We ran WC on zinc-blende GaSb and found that its volume per atom is 29.2 A^3/atom. We ran DFT-r2SCAN on SrMg2Sb2 [P-3m1] and found that its volume per atom is 30.4 A^3/atom. Experimentally, it has a volume of 29.96 Å³/atom (diffraction). We ran vdW-DF on In2ScYN4 [Fmmm] (under uniaxial strain of +1.5% in the [010] direction) and found that its volume per atom is 13.8 A^3/atom. We ran MACE-MPA-0 (machine-learned potential) on epsilon-FeSi (ε_biax = -0.5% in the (111) plane) and found that its volume per atom is 10.7 A^3/atom. We ran rev-vdW-DF2 on SnMgN2 [P3m1] and found that its volume per atom is 14.3 A^3/atom. When Ga2Al4AsPSb4 [P3m1] (-2.4% biaxial strain in the (0001) plane) is calculated with PET-OMAD-S (machine-learned potential), the volume per atom is 25.4 A^3/atom. When GaIn [Pm-3m] is calculated with DFT-PBEsol, the volume per atom is 22.0 A^3/atom. When Rh2O3 [R-3c] is calculated with MACE-MPA-0+D3(BJ) (machine-learned potential), the volume per atom is 10.7 A^3/atom. We ran PET-MAD-S 1.6+D3(BJ) (machine-learned potential) on Cd7S5Se2 [I-4m2] and found that its volume per atom is 25.9 A^3/atom. We ran GFN1-xTB (tight binding) on Ti3HfO8 [Immm] (ε_biax = +1.5% in the (001) plane) and found that its volume per atom is 9.9 A^3/atom. When AlRu [P-6m2] is calculated with PET-OMat-S (machine-learned potential), the volume per atom is 14.1 A^3/atom. In experiments on AlRu (Pm-3m), the volume is 13.39 Å³/atom (diffraction). We ran DFT-PBE on MnHgTe2 [P-4m2] (ε_biax = +0.75% in the (001) plane) and found that its volume per atom is 33.6 A^3/atom. We ran DFT-PBEsol on Al2PAs [R3m] (ε_biax = -0.5% in the (0001) plane) and found that its volume per atom is 21.5 A^3/atom. We ran PET-OMat-S (machine-learned potential) on Ni2BaAs2 [I4/mmm] (at 20 GPa) and found that its volume per atom is 16.2 A^3/atom. When MoSi4C5 [P3m1] is calculated with MACE-MPA-0 (machine-learned potential), the volume per atom is 11.0 A^3/atom. We ran PET-MAD-S 1.6 (machine-learned potential) on C15 CaAl2 [Fd-3m] (at 0.5 GPa) and found that its volume per atom is 21.1 A^3/atom. In experiments on CaAl2 (Fd-3m) at ambient pressure, the volume is 21.49 Å³/atom (diffraction). We ran MACE-MPA-0 (machine-learned potential) on Sn2In3 [C2/m] (remark: doubtful: it relaxed to a cell whose proportions differ from the given one's by over 8%) and found that its volume per atom is 27.4 A^3/atom. When Sc2ZrAs2S2 [Pmmm] (+3% biaxial strain in the (010) plane) is calculated with DFT-PBEsol, the volume per atom is 21.7 A^3/atom. When MnS [Cmc2_1] (under uniaxial strain of -1% in the [001] direction) is calculated with DFT-PBEsol, the volume per atom is 19.3 A^3/atom. As measured, unstrained MnS (F-43m) has a volume of 21.95 Å³/atom (diffraction). We ran DFT (LDA) on MoSSe [P-6m2] (at 3 GPa) and found that its volume per atom is 17.3 A^3/atom. We ran DFT-r2SCAN on cubic VPbO3 [Pm-3m] and found that its volume per atom is 11.7 A^3/atom. As measured, VPbO3 (P4mm) has a volume of 13.53 Å³/atom (300 K, diffraction). We ran DFT-PBEsol on AuCuO2 [R-3m] (at 6 GPa) and found that its volume per atom is 11.3 A^3/atom. We ran MACE-MPA-0 (machine-learned potential) on NiPtFeMn [P4mm] (ε_biax = -1.6% in the (110) plane) and found that its volume per atom is 13.1 A^3/atom. When Sn2PbC3 [P3m1] (under uniaxial strain of -2% in the [0001] direction) is calculated with SevenNet-0 (machine-learned potential), the volume per atom is 16.9 A^3/atom. When GdPtHgCd [F-43m] (+1.6% uniaxial strain along [111]) is calculated with DFT-PBE, the volume per atom is 21.9 A^3/atom. We ran PBEsol+D3(BJ) on 4H-SiC (ε_biax = -0.8% in the (0001) plane) and found that its volume per atom is 10.2 A^3/atom. As measured, unstrained SiC (R3m) has a volume of 10.33 Å³/atom (diffraction). We ran DFT-PBE on MoTa3C4 [Pm-3m] and found that its volume per atom is 11.0 A^3/atom. When Ni2ZnO4 spinel is calculated with MACE-MPA-0 (machine-learned potential), the volume per atom is 10.2 A^3/atom. We ran MACE-MPA-0+D3(BJ) (machine-learned potential) on SnTiPb2O6 [P4/mmm] (at 8 GPa) and found that its volume per atom is 12.5 A^3/atom. When Co [Fd-3m] is calculated with PET-OMat-S (machine-learned potential), the volume per atom is 11.4 A^3/atom. Measurements on Co (Fm-3m) find a volume of 11.17 Å³/atom (diffraction). We ran MACE-MPA-0+D3(BJ) (machine-learned potential) on Ti2CaBaO6 [P4/mmm] (P4/mmm-ordered, unlike-pair fraction 33%) and found that its volume per atom is 12.2 A^3/atom. We ran PBE+D3(BJ) on VMoS4 [P-3m1] and found that its volume per atom is 16.9 A^3/atom.